Computed values

| Formula | Space group | System | Functional | Remark | Highest Γ-point phonon frequency [cm^-1] | experiment |
|---|---|---|---|---|---|---|
| Sc4FeZn3 | P4/mmm | - | PET-OMat-S (machine-learned potential) | without LO-TO splitting | 286 | - |
| Hg2PoTe | P4/mmm | +1% strain applied along the [110] axis | r2SCAN | without LO-TO splitting | 112 | - |
| Ni7Ag2 | P-62m | - | MACE-MPA-0 (machine-learned potential) | without LO-TO splitting | 271 | - |
| Li2UO4 | Cmmm | - | r2SCAN | without LO-TO splitting | 718 | - |
| SrCd2As2 | P-3m1 | - | PBEsol+D3 | without LO-TO splitting | 177 | - |
| Au2InSb | P4/mmm | - | optB88-vdW | without LO-TO splitting | 137 | - |
| Ag2UO4 | Cmmm | - | PBEsol | without LO-TO splitting | 609 | - |
| Nb2Ge | I4/mcm | - | PET-MAD-S 1.6 (machine-learned potential) | without LO-TO splitting | 302 | - |
| Ta3MnFe2 | P4/mmm | - | PBEsol | without LO-TO splitting | 252 | - |
| Fe3GaC2 | P6_3/mmc | - | PBEsol | without LO-TO splitting | 649 | - |
| Ga2BN3 | Imm2 | - | r2SCAN | without LO-TO splitting | 904 | - |
| CaCdSn | P63/mmc | - | HSE06 | without LO-TO splitting | 198 | - |
| GeSi7 | I-42m | - | r2SCAN | without LO-TO splitting | 510 | - |
| CsAlCl2Br2 | R3m | - | MACE-MPA-0 (machine-learned potential) | without LO-TO splitting | 484 | - |
| Ti6MoCo5 | Immm | - | EAM (force field) | without LO-TO splitting | 298 | - |
| V3Ta4 | R-3 | - | PET-OMAD-S (machine-learned potential) | without LO-TO splitting | 227 | - |
| Y2N3 | P-3m1 | - | PBEsol | without LO-TO splitting | 438 | - |
| CO2 | P4_2/mnm | 2 GPa | r2SCAN+rVV10 | without LO-TO splitting | 2369 | CO2 (alpha-CO2 (cubic), Pa-3): highest zone-centre phonon 2344 cm⁻¹ (film, 65 K, infrared transmission spectroscopy) |
| Fr3CuAg2P2 | C2/m | - | PBEsol | without LO-TO splitting | 346 | - |
| Ni7Ag | Fm-3m | - | EAM (force field) | without LO-TO splitting | 311 | - |
| Cu2Co8In5Ga | I4/mmm | - | SevenNet-0 (machine-learned potential) | without LO-TO splitting | 238 | - |
| Ca8Co | Fm-3m | - | HISS | without LO-TO splitting | 192 | - |
| ZnPbTeO6 | P312 | - | PET-OMat-S (machine-learned potential) | without LO-TO splitting | 616 | - |
| Sc3C | R-3c | - | SevenNet-l3i5 (machine-learned potential) | without LO-TO splitting | 466 | - |